PBE predicts that the (110) surface of Fe2CuNi (P4/mmm) (thickness t = 5.4 Å) has a calculated VBM–CBM gap of 0.00 eV.
revPBE+D3 predicts that the (010) surface of InGaAl2Sb4 (Cm) (4.4 Å film) has a calculated VBM–CBM gap of 1.31 eV.
PBE+D3(BJ) predicts that a sheet of La2PI2 (P-3m1) (2 layers) has a calculated VBM–CBM gap of 0.00 eV.
HSEsol predicts that the (0001) surface of alpha-quartz GeO2 (P3221) (7.6 Å film) has a calculated VBM–CBM gap of 4.58 eV. Experiment gives bulk GeO2 (hexagonal, quartz type, P3121) a band gap of 6.6 eV.
r2SCAN gives ordered YIn0.5Ga0.5O3 (R3) a calculated VBM–CBM gap of 3.50 eV.
PBE+rVV10L gives a (001) surface slab of nickel monosilicide (approx. thickness 14 Å, Pd instead of the outermost Ni) a calculated VBM–CBM gap of 0.00 eV.
rev-vdW-DF2 predicts that a nanosheet of 1T-germanium(II) iodide (4-layer stack) has a calculated VBM–CBM gap of 1.98 eV. Experimentally, bulk GeI2 (P-3m1) has a band gap of 2.59 eV (optical measurement).
LDA (VWN) gives a (001) film of AgCl (about 11 Å thick, with Li for the outermost Ag) a calculated VBM–CBM gap of 1.84 eV.